{"formula": "Zn4S2SeTe", "sg": "P3m1, No. 156", "case": "neutral Se self-interstitial (Se_i), supercell of 32 atoms", "xc": "M06-2X", "computed widest gap near the Fermi level [eV]": 4.265, "computed gap between filled and empty levels [eV]": 4.265}
{"formula": "hexagonal BTO", "case": "Cr replacing Ti (Cr_Ti) (site 1 of 2), on 1 of 6 sublattice sites", "xc": "N12-SX", "remark": "doubtful", "computed widest gap near the Fermi level [eV]": 1.978, "experimental value": "undoped BaTiO3 (P4mm): band gap 3.2 eV"}
{"formula": "TeSe3O", "sg": "P1, No. 1", "case": "Bi replacing Se (Bi_Se) (site 4 of 6), on 1 of 18 sublattice sites", "xc": "TM", "computed widest gap near the Fermi level [eV]": 0.662, "computed gap between filled and empty levels [eV]": 0.000}
{"formula": "NaPb2O6I", "sg": "P21/c", "case": "Cl substituting for O (site 1 of 3), 1 in 24", "xc": "hybrid DFT (HSE06)", "computed widest gap near the Fermi level [eV]": 1.637, "computed gap between filled and empty levels [eV]": 1.637, "net spin moment of the cell [μB]": 1, "largest spin moment on one atom [μB]": 0.174}
{"formula": "AlB2N2P", "sg": "I-4m2, No. 119", "xc": "DFT (r2SCAN)", "computed widest gap near the Fermi level [eV]": 1.419, "computed gap between filled and empty levels [eV]": 1.419}
{"formula": "InGaAl2P4", "sg": "I-4, No. 82", "case": "Ge replacing Al (Ge_Al) (site 2 of 2), on 1 of 10 sublattice sites", "xc": "SCAN+rVV10", "computed widest gap near the Fermi level [eV]": 1.662, "computed gap between filled and empty levels [eV]": 0.000}
{"formula": "bromine chloride", "sg": "Cmcm, No. 63", "xc": "HSE06+D3(BJ)", "computed widest gap near the Fermi level [eV]": 3.036, "computed gap between filled and empty levels [eV]": 3.036}
{"formula": "titanium(IV) sulfide", "case": "Te replacing S (Te_S) in a sheet, on 1 of 24 sublattice sites", "xc": "DFT (r2SCAN)", "computed widest gap near the Fermi level [eV]": 0.236, "computed gap between filled and empty levels [eV]": 0.236}
{"formula": "ZrCuGaS3", "sg": "Cmcm, No. 63", "xc": "hybrid DFT (HSE06)", "computed widest gap near the Fermi level [eV]": 1.243, "computed gap between filled and empty levels [eV]": 1.243}
{"formula": "palladium selenite", "case": "neutral Pd vacancy (V_Pd) in a sheet, supercell of 40 atoms", "xc": "HISS", "remark": "doubtful: a hybrid seldom loses a moment, so this one has probably kept a false state from its start", "computed widest gap near the Fermi level [eV]": 2.114, "net spin moment of the cell [μB]": 0.000, "largest spin moment on one atom [μB]": 0.502}
{"formula": "La2Y2Lu2O9", "sg": "P-3m1, No. 164", "case": "Zr replacing Y (Zr_Y), on 1 of 6 sublattice sites", "xc": "r²SCAN+D3(BJ)-ATM", "computed widest gap near the Fermi level [eV]": 3.183, "computed gap between filled and empty levels [eV]": 0.642}
{"formula": "triclinic CaGe2O5", "case": "Re replacing Ge (Re_Ge) (site 1 of 3), on 1 of 8 sublattice sites", "xc": "mBEEF", "remark": "doubtful", "computed widest gap near the Fermi level [eV]": 1.632}
{"formula": "stannite CZGS", "sg": "I-42m, No. 121", "case": "Au replacing Ge (Au_Ge), on 1 of 4 sublattice sites", "xc": "WC", "computed widest gap near the Fermi level [eV]": 0.295, "computed gap between filled and empty levels [eV]": 0.000, "experimental value": "undoped Cu2ZnGeS4 (stannite, I-42m): band gap 2.25 eV (300 K, direct)"}
{"formula": "two-layer pseudowollastonite (CaSiO3)", "sg": "C2/c", "case": "Nb substituting for Si (site 1 of 2), 1 in 6", "xc": "r²SCAN+rVV10", "computed widest gap near the Fermi level [eV]": 3.117, "computed gap between filled and empty levels [eV]": 1.586}
{"formula": "CaMg2MnSe4", "sg": "Fmmm, No. 69", "xc": "r²SCAN0", "computed widest gap near the Fermi level [eV]": 3.390, "computed gap between filled and empty levels [eV]": 3.390, "largest spin moment on one atom [μB]": 4.620}
{"formula": "Hg3Zn3SeTe5", "sg": "Pm, No. 6", "case": "neutral Hg-on-Zn antisite (Hg_Zn) (site 2 of 3), supercell of 24 atoms", "xc": "HSEsol+SOC", "computed widest gap near the Fermi level [eV]": 0.289, "computed gap between filled and empty levels [eV]": 0.289}
{"formula": "BiSb5Se6Te3", "sg": "P1, No. 1", "case": "neutral Sb-on-Te antisite (Sb_Te) (next to 2 Bi and 4 Sb), supercell of 30 atoms", "xc": "rev-vdW-DF2", "computed widest gap near the Fermi level [eV]": 0.481, "computed gap between filled and empty levels [eV]": 0.000}
{"formula": "AgInGeSe4", "sg": "I-4", "xc": "TPSSh", "computed widest gap near the Fermi level [eV]": 1.680, "computed gap between filled and empty levels [eV]": 1.680, "experimental value": "AgInGeSe4 (tetragonal): band gap 1.58 eV"}
{"formula": "NiTa2O6", "sg": "P42/mnm", "case": "Ga substituting for Ni, 1 in 4", "xc": "HISS", "computed widest gap near the Fermi level [eV]": 4.252, "computed gap between filled and empty levels [eV]": 0.000, "net spin moment of the cell [μB]": 5, "largest spin moment on one atom [μB]": 1.770}
{"formula": "BiTeO3I", "sg": "P2_1/c, No. 14", "case": "Pb replacing Bi (Pb_Bi), on 1 of 4 sublattice sites", "xc": "ωB97X", "remark": "doubtful: the moment doesn't fit the electron count, so bands are partly filled on this k-mesh", "computed widest gap near the Fermi level [eV]": 2.849, "computed gap between filled and empty levels [eV]": 0.000, "net spin moment of the cell [μB]": 0.500, "largest spin moment on one atom [μB]": 0.277}
{"formula": "KBaCoH6", "sg": "F-43m, No. 216", "case": "neutral H self-interstitial (H_i), supercell of 36 atoms", "xc": "r²SCANh", "computed widest gap near the Fermi level [eV]": 1.788, "computed gap between filled and empty levels [eV]": 0.931, "net spin moment of the cell [μB]": 1, "largest spin moment on one atom [μB]": 0.772}
{"formula": "CsCuC2", "sg": "P4_2/mmc, No. 131", "xc": "hybrid DFT (HSE06)", "computed widest gap near the Fermi level [eV]": 2.819, "computed gap between filled and empty levels [eV]": 2.819}
{"formula": "BaSi4O9", "sg": "P-6c2", "case": "Ti substituting for Si (4-fold site), 1 in 8", "xc": "hybrid DFT (HSE06)", "computed widest gap near the Fermi level [eV]": 5.598, "computed gap between filled and empty levels [eV]": 5.598}
{"formula": "magnesium aluminum oxide", "sg": "Cmcm, No. 63", "case": "Sb replacing Al (Sb_Al), on 1 of 12 sublattice sites", "xc": "DFT-PBEsol", "computed widest gap near the Fermi level [eV]": 2.764, "computed gap between filled and empty levels [eV]": 2.764}